Pt7In3 (C2/m), at 2.5 GPa / r2SCAN meta-GGA / volume: 16.4 Å³/atom
N2RbV (Fd-3m, No. 227) / DFT-LDA / K0: 117 GPa
D019 Co3W (P63/mmc, No. 194) / DFT (PBEsol) / volume: 11.1 Å³/atom; vs experiment: volume = 11.69 Å³/atom (diffraction)
AlCuNiTi (P-3m1, No. 164) / DFT (PBEsol) (remark: without LO-TO splitting) / ω_max(Γ): 377 cm-1
Sr2NI (R-3m) / DFT (PBEsol) / G_Hill: 27.99 GPa / modulus of elasticity (Hill average): 70.01 GPa / elastic stiffness constant C11: 89.74 GPa / elastic stiffness constant C12: 29.88 GPa / elastic stiffness constant C13: 24.32 GPa
C4Cl6Ge2O4Ru (P21/c, No. 14), pressure: 4 GPa / r2SCAN+rVV10 / CBM effective mass: 5.31 m_e
CoTa7 (Pm-3, No. 200) / PBEsol+DMFT / highest long-lived on-site d-electron moment in the paramagnetic (PM) phase: 0.199 μB / largest equal-time local magnetic moment of any d shell: 1.552 μB / quasiparticle mass renormalization: 1.062
O4PtZn2 (Imma, No. 74), 46% unlike-species pairs, Imma ordering / DFT (PBEsol) / E_form: -0.85 eV atom⁻¹
pyrite-type GeN2 / N12-SX / calculated band-gap energy: 4.01 eV
CoFe6Ni (Cmmm, No. 65), applied [010]–[100] shear of +2.25% / MEAM (force field) / ΔE vs. the undeformed cell: 2.364 meV per atom / shearing stress (τ): 2.904 GPa
CoGd6Te2 (P-62m, No. 189), uniaxial [0001] strain of -2% / DFT (PBEsol) / volume: 25.5 Å³/atom
Cd5S6SeZn2 (R3m, No. 160), uniaxial [0001] strain of -2% / DFT (PBEsol) / hole eff. mass (directional harmonic avg.): 0.300 m_e / ΔE vs. the undeformed cell: 2.520 meV per atom / σ (uniaxial, tension positive): -1.570 GPa
CoIn2O6Ti (R3, No. 146) / r2SCAN meta-GGA / max. atomic spin moment ms: 2.584 μB
N (C2/m, No. 12), pressure: 1 GPa / HSE06+D3 / calculated band-gap energy: 9.25 eV; vs experiment: N2 (Pa-3): optical gap = 8.5 eV (film, 6 K, VUV absorption)
CuIn6Sb2 (P-62m) / DFT-LDA (remark: doubtful: it includes the strain energy of another functional's geometry) / E_form: 0.05 eV atom⁻¹
Ti2MnPt2CoAl2 (C2) / r2SCAN meta-GGA (remark: not the ground state) / calculated band-gap energy: 0.00 eV
C10H8 (P21/c) / B3PW91 / calculated Eg (direct): 4.420 eV; vs experiment: optical gap = 3.9 eV (lowest singlet exciton)
Pd3Ag2 (P4/mmm), -1% biaxial strain in the (001) plane / r2SCAN+SOC / near-Fermi-level density of states (DOS, window half-width ≈ 0.2 eV): 0.708 states/eV per atom
PdTe (Fm-3m, No. 225) / r2SCAN+rVV10 / calculated band-gap energy: 0.00 eV; vs experiment: PdTe (P63/mmc): band gap = 0 eV (a metal, no gap)
Co3Cu2In (C2/m, No. 12) / DFT (PBEsol) / near-Fermi-level density of states (DOS, window half-width ≈ 0.2 eV): 1.372 states/eV per atom / near-EF spin polarization: -78.79 % / max. atomic spin moment ms: 1.522 μB
Ba5Cd (C2/m) / r2SCAN meta-GGA / ⟨dNN⟩ (Cd site, 8-fold coordination): 3.649 Å
CoFe3MnPt (Pmm2, No. 25) / PET-OMat-S (machine-learned potential) / E_form: -0.02 eV atom⁻¹
YTaN2O (P4mm) / r2SCAN meta-GGA / volume: 13.6 Å³/atom
AsK2Li4Sb (Pmm2, No. 25), (001) in-plane biaxial strain of +2.25% / HSE06 hybrid DFT / volume: 26.1 Å³/atom
AlBaCuS3 (Cmcm, No. 63) / WC / photon energy at which the absorption coefficient reaches 10 μm⁻¹: 2.286 eV / reflectance (589 nm): 28.61 % / refractive index n (λ = 589 nm): 3.278 / 589 nm extinction coefficient: 0.256 / refractive index n (λ = 193 nm): 2.448 / 193 nm extinction coefficient: 2.143
HCl (Pnma), at 1.5 GPa / SevenNet-0+D3(BJ) (machine-learned potential) / volume: 16.2 Å³/atom; vs experiment: HCl (Cmc21) at ambient pressure: volume = 19.77 Å³/atom (diffraction)
Cu2ZnCdGa2S6 (P1), +2.4% biaxial strain in the (001) plane / HSE06 hybrid DFT / calculated Eg (direct): 1.537 eV / hole eff. mass (directional harmonic avg.): 0.545 m_e / average in-plane stress (tensile positive): 3.287 GPa
Al2CoIr (P4/mmm, No. 123) / DFT-LDA / near-Fermi-level density of states (DOS, window half-width ≈ 0.2 eV): 0.372 states/eV per atom / Fermi-surface average of vF: 3.396 10⁵ m/s / max. atomic spin moment ms: 0.000 μB
B2 SbY / LAK / volume: 28.3 Å³/atom; vs experiment: SbY (Fm-3m): volume = 29.28 Å³/atom (diffraction)
Mg2LaTaO6 (R-3) / PET-MAD-S 1.6 (machine-learned potential) / volume: 12.8 Å³/atom
C2Sr (C2/m, No. 12) / r2SCAN meta-GGA / volume: 19.4 Å³/atom; vs experiment: C2Sr (I4/mmm): volume = 19.09 Å³/atom (diffraction)
P3Rh4Sr (P4/mmm, No. 123) / MS1 / near-Fermi-level density of states (DOS, window half-width ≈ 0.2 eV): 0.314 states/eV per atom